## HfSiO4 (Cmmm)
DFT (PBEsol) results
hole effective mass (harmonic mean over directions): 1.690 m₀

## ordered K0.5Na0.5F (R-3m, #166)
SevenNet-l3i5 (machine-learned potential) results
cell volume per atom: 16.2 Å^3/atom

## baddeleyite-type NbNO (P21/c), (010) surface, 10.0 Å film
DFT (PBEsol) results
average nearest-neighbor distance: 1.966 Å
film thickness measured between the outermost atomic centers: 8.990 Å
shortest interatomic distance d_min: 1.874 Å

## ReNbSi (P31m, #157)
DFT (PBEsol) results
density of states N(E) averaged over approximately EF ± 0.4 eV: 0.586 states/eV per atom

## Al3BAs4 (R3m), neutral As-on-B antisite, 32-atom cell
DFT (PBEsol) results
calculated energy gap between occupied and unoccupied states: 0.000 eV

## Sn2H, nanosheet
r²SCAN+rVV10 results
electron affinity (EA): 4.10 eV

## NbZr3N4 (I4/mmm, #139), neutral Vac_Zr (site 2 of 3), 32-atom cell, from the pure elements
DFT (PBE) results
remark: doubtful
formation enthalpy: 2.95 eV

## Nb2Cr2CN (P4mm), (110) surface, 4.3 Å film
optB88-vdW results
workfunction: 3.97 eV

## VTi2N3 (I4/mmm, #139), (001) slab, 6.3 Å film
DFT (PBEsol) results
workfunction: 3.02 eV

## Co2Pd4Si3 (Amm2, #38), (010) slab, 10.3 Å film
DFT (PBE) results
density of states N(E) averaged over approximately EF ± 0.2 eV: 0.636 states/eV per atom
spin polarization near the Fermi level: -41.87 %
max. atomic spin moment ms: 0.892 Bohr magnetons

## Cr2ZnO4 (I4_1/amd, #141), neutral O_i, 28-atom cell
DFT (PBE) results
calculated largest eigenvalue gap in the neighborhood of the Fermi level: 1.253 eV
calculated energy gap between occupied and unoccupied states: 1.253 eV

## TiMnI6 (R3, #146)
rev-vdW-DF2 results
remark: doubtful: the gap is so narrow that the bands may be inverted
me*: 0.78 m₀

## rock-salt CsCl (Fm-3m), (110) surface, 4.9 Å film
DFT (PBEsol) results
γ_surf: 0.17 J m-2

## Nb2TaN3 (Amm2, #38), W_Ta, 1 in 5
DFT (PBEsol) results
energy of substitution: 1.54 eV

## ordered Ge1.5Si3.5C (Cm, #8)
LAK results
density of states N(E) averaged over approximately EF ± 0.4 eV: 0.037 states/eV per atom

## Cd2GaTaP4 (Pmm2), Si substituting for P (next to 2 Cd and 2 Ta), 1 in 16
r²SCAN+rVV10 results
net spin magnetization integrated over the cell: 1 Bohr magnetons
max. atomic spin moment ms: 0.141 Bohr magnetons

## HfZrN2 (P-6m2), (11-20) surface, 7.9 Å film
DFT (PBE) results
workfunction: 3.83 eV

## Ga3PAsSb (Cm), (010) surface, 4.1 Å film
r²SCAN+D3(BJ) results
remark: doubtful: it includes the strain energy of another functional's geometry
γ_surf: 0.64 J m-2

## rhombohedral NbLiO3 (R3c, #161), (11-20) slab, 7.8 Å film
DFT (PBE) results
average nearest-neighbor distance: 1.879 Å
film thickness measured between the outermost atomic centers: 8.140 Å
shortest interatomic distance d_min: 1.767 Å

## BiSb3Te6, nanosheet
HSE06@PBE results
electron affinity (EA): 3.91 eV

## monoclinic ZrO2 (P2_1/c, #14)
DFT (PBEsol) results
cell volume per atom: 11.6 Å^3/atom
experiment: volume = 11.74 Å³/atom (diffraction)

## ordered In0.5Al0.5P (P3m1, #156), Pb_In, 25% Pb
PBE+D3(BJ) results
calculated largest eigenvalue gap in the neighborhood of the Fermi level: 0.210 eV
calculated energy gap between occupied and unoccupied states: 0.000 eV
experiment: In0.5Al0.5P (alloy, F-43m): smallest direct gap = 2.61 eV (film, 6e+17 carriers per cm³, p-type cladding layer in laser structure, photoreflectance)

## Ta3SbO10 (Pm)
SCAN results
calculated largest eigenvalue gap in the neighborhood of the Fermi level: 1.452 eV
calculated energy gap between occupied and unoccupied states: 1.452 eV

## GeBiSbSe4 (R3m, #160), neutral Vac_Sb, 28-atom cell, from the pure elements
PET-OMAD-S (machine-learned potential) results
remark: doubtful: it includes the strain energy of another functional's geometry
formation enthalpy: 1.36 eV

## PdPtTe2S2 (Pm, #6), neutral Vac_S (next to 2 Pd and 1 Pt), 24-atom cell, from the pure elements
MACE-MPA-0 (machine-learned potential) results
remark: doubtful: it includes the strain energy of another functional's geometry
formation enthalpy: 0.57 eV

## PtSTe (P3m1, #156), (11-20) slab, 5.8 Å film
PBE+rVV10L results
workfunction: 5.11 eV

## Ga-I
r²SCAN+D3(BJ) results
calculated electronic band gap: 0.00 eV
experiment: band gap = 0 eV (a metal, no gap)

## ordered In0.25Ga0.75Te0.5Se0.25S0.25 (Cm, #8)
MACE-MPA-0+D3(BJ) (machine-learned potential) results
Voigt–Reuss–Hill shear modulus: 14.17 GPa
E_VRH: 36.29 GPa
frequency of the highest optical mode at Γ in the computed cell: 273.9 cm-1
energy relative to the composition-weighted average of In4Te2SeS and Ga4Te2SeS in their Cm forms: 20.99 meV atom⁻¹
Poisson's ratio (Voigt–Reuss–Hill average): 0.280

## Al3AuHf2 (R-3m, #166), neutral Vac_Al, 24-atom cell, from the pure elements
PET-OMAD-S (machine-learned potential) results
formation enthalpy: 2.11 eV

## Cu (Fm-3m, #225), (110) slab, 7.6 Å film
AM05 results
workfunction: 4.46 eV
experiment: work function = 4.48 eV (fcc, single crystal, (110) face, photoemission)

## Sn3SeTe2 (C2/m, #12), (010) slab, 19.7 Å film
DFT (PBEsol) results
γ_surf: 0.36 J m-2

## GaAlPSb (P3m1), (11-20) surface, 6.1 Å film
DFT-LDA results
remark: doubtful: it includes the strain energy of another functional's geometry
γ_surf: 0.66 J m-2